InAl$_2$Sb$_3$(11$\bar{2}$0) surface (P3m1), thickness t = 8.9 Å by HSE06@PBE => computed lowest direct band-gap energy E$_{dir}$ 1.757 eV
CuPt-ordered In2PAs (R3m) by r²SCAN => computed lowest direct band-gap energy E$_{dir}$ 0.474 eV
ordered Hf$_{0.5}$Zr$_{0.5}$Se$_2$ (C2/m), sheet, 2-layer by r2SCAN+rVV10 => computed lowest direct band-gap energy E$_{dir}$ 0.617 eV
zinc blende ZnSe (F$\bar{4}$3m) by HSE06@PBE => computed lowest direct band-gap energy E$_{dir}$ 2.128 eV [experimental value: band gap 2.82 eV]
GeSe$_2$ (germanium diselenide) (I$\bar{4}$2d), (110) surface, thickness t = 12.8 Å by HSE06 => computed lowest direct band-gap energy E$_{dir}$ 2.395 eV [experimental value: bulk GeSe2 (P21/c): band gap 2.74 eV (at an unstated temperature)]
ordered Cd$_{0.5}$Zn$_{0.5}$Te (R3m) by HSE06@PBE => computed lowest direct band-gap energy E$_{dir}$ 1.326 eV
HfSnS$_4$(100) surface (P2$_1$), thickness t = 6.2 Å by PBEsol => computed lowest direct band-gap energy E$_{dir}$ 1.514 eV
Hf$_3$S$_4$Se$_2$ (C2/m), sheet, 2-layer by HSE06@PBE => computed lowest direct band-gap energy E$_{dir}$ 1.727 eV
As2Se3 (C2/m), sheet, 1 layer by r2SCAN+rVV10 => computed lowest direct band-gap energy E$_{dir}$ 1.074 eV [experimental value: bulk As2Se3 (phase not stated): smallest direct gap 2.2 eV (single crystal, optical absorption and photoconduction)]
InSbSe$_3$ (R3m) by HSE06 => computed lowest direct band-gap energy E$_{dir}$ 0.716 eV [experimental value: InSbSe3 (Pnma): band gap 0.92 eV (optical measurement)]
InAs, (110) film, about 11 Å thick, with P for the outermost As by HSE06 => computed lowest direct band-gap energy E$_{dir}$ 1.312 eV
NbSe$_2$Br$_2$ (P$\bar{1}$), sheet, layer number N = 1 by PBE+D3(BJ) => computed lowest direct band-gap energy E$_{dir}$ 1.079 eV